DFT results

Q: What does r²SCAN give for Ta4AlP in P4/mcc?
A: The principal component of the electric field gradient at the tantalum site is 10.5 ×10²¹ V/m², the (Vxx − Vyy)/Vzz at the Ta site is 0.68, the Ta quadrupolar coupling constant CQ (absolute value) is 803 MHz, the Ta NQR frequency ν_NQR (highest line) is 164 MHz, the principal component of the electric field gradient at the aluminum site is 1.39 ×10²¹ V/m² and the (Vxx − Vyy)/Vzz at the Al site is 0.00.

Task: estimate the r²SCAN+U result for YVF7 in P21/c.
Answer: calculated band gap 1.41 eV

Q: What does r²SCAN give for CuZnSe2 in Pmn21?
A: The Cu 3d electron count per atom (filled states) is 9.6, the barycentre of the filled part of the Cu 3d band referenced to the Fermi energy is -2.38 eV, the Zn 3d electron count per atom (filled states) is 10, the barycentre of the filled part of the Zn 3d band referenced to the Fermi energy is -6.68 eV, the Se 4p electron count per atom (filled states) is 5.0 and the barycentre of the filled part of the Se 4p band referenced to the Fermi energy is -2.88 eV.

Q: What does r²SCAN+U give for Mn2HfGe4O12 in P4/nbm?
A: The mean Bader basin volume V_Bader of Mn is 10.6 Å^3, the mean Bader basin volume V_Bader of Hf is 9.7 Å^3, the mean Bader basin volume V_Bader of Ge is 7.3 Å^3 and the mean Bader basin volume V_Bader of O is 13.8 Å^3.

Q: What does r²SCAN+rVV10 give for NaU2Se6 in Immm?
A: The calculated energy gap including spin-orbit interaction is 0.00 eV.

Task: estimate the r²SCAN result for ZrRhIn in P-62m.
Answer: absorptive part of the interband relative permittivity at 0.5 eV 59, absorptive part of the interband relative permittivity at 0.75 eV 41, absorptive part of the interband relative permittivity at 1 eV 22, absorptive part of the interband relative permittivity at 1.25 eV 12, absorptive part of the interband relative permittivity at 1.5 eV 14 and absorptive part of the interband relative permittivity at 2 eV 26

Q: What does r²SCAN give for ScInS2 in P63/mmc?
A: The incompressibility is 52 GPa.

Q: What does r²SCAN+U give for K2NiO2 in I4/mmm?
A: The hole effective mass in the ab plane is 1.8 mₑ.

Q: What does r²SCAN give for B2 LuIr in Pm-3m?
A: The volume is 18.6 A^3/atom.
Measurements on it find a volume of 18.50 Å³/atom (diffraction).

Q: What does r²SCAN give for Fe5C2 in C2/c?
A: The site-resolved magnetic moment (C) is -0.15 μB.

Task: estimate the r²SCAN+rVV10 result for Cs2Rb2OI2 in I4/mmm.
Answer: hole effective mass in the ab plane 1.1 mₑ

Q: What does r²SCAN give for Zr3SnC2 MAX phase?
A: The unscreened Drude plasma frequency ħω_p is 4.35 eV, the minimum unscreened plasma energy over polarizations is 3.73 eV, the position of the lowest plasmon resonance is 16.57 eV, the solar absorptivity of the opaque material is 47 %, the T_lum (film thickness 10 nm) is 27 % and the hyperbolic window width is 0.00 eV.

Q: What does r²SCAN give for NiRh5In6 in P2/m?
A: The mean Bader basin volume V_Bader of Ni is 13.9 Å^3, the mean Bader basin volume V_Bader of Rh is 18.0 Å^3 and the mean Bader basin volume V_Bader of In is 15.2 Å^3.

Q: What does r²SCAN give for CoPd4Au in Pmmm?
A: The calculated band gap is 0.00 eV.

Task: estimate the r²SCAN+rVV10 result for CaLa5Te6 in C2/m.
Answer: principal component of the electric field gradient at the calcium site -0.04 ×10²¹ V/m²

Task: estimate the HSE06 result for CaAgAs in P4/nmm.
Answer: calculated minimum direct energy gap 0.35 eV, calculated energy gap including spin-orbit interaction 0.27 eV and calculated minimum direct band gap with spin-orbit coupling 0.27 eV

Q: What does r²SCAN+rVV10 give for AgV2F12 in P-1?
A: The stiffness coefficient c44 is 12.3 GPa, the stiffness coefficient c55 is 14.8 GPa, the stiffness coefficient c66 is 6.9 GPa, the stiffness coefficient c14 is -1.4 GPa, the stiffness coefficient c15 is -2.2 GPa and the stiffness coefficient c16 is 1.9 GPa.

Task: estimate the r²SCAN result for Ti4CrGe3 in I4/mcm.
Answer: heat of formation -0.63 eV/atom

Task: estimate the r²SCAN result for Ti6NbZn5 in Cmmm.
Answer: incompressibility 122 GPa

Task: estimate the r²SCAN+rVV10 result for C10H9BrO5 in P-1.
Answer: stiffness coefficient c24 1.3 GPa, stiffness coefficient c25 -0.8 GPa, stiffness coefficient c26 -1.7 GPa, stiffness coefficient c34 1.9 GPa, stiffness coefficient c35 -6.4 GPa and stiffness coefficient c36 3.2 GPa

Q: What does r²SCAN give for La3FeSiS7 in P63?
A: The G is 29.0 GPa, the E is 75.8 GPa, the lateral contraction ratio ν is 0.31, the density is 4.49 g cm⁻³, the hydrostatic bulk modulus is 65.6 GPa and the AU is 0.20.

Task: estimate the r²SCAN result for Y3Au4Sn2Si2 in Immm.
Answer: 450 nm reflectance 50 %, 550 nm reflectance 52 %, 633 nm reflectance 54 % and 650 nm reflectance 54 %

Q: What does r²SCAN give for YFePt6 in P4/mmm?
A: The mean atoms-in-molecules (AIM) charge on Y is 1.79 e, the mean atoms-in-molecules (AIM) charge on Fe is 1.07 e and the mean atoms-in-molecules (AIM) charge on Pt is -0.48 e.

Q: What does r²SCAN give for InZrTaO6 in P-31c?
A: The hole effective mass in the ab plane is 7.5 mₑ and the mh* along c is 1.1 mₑ.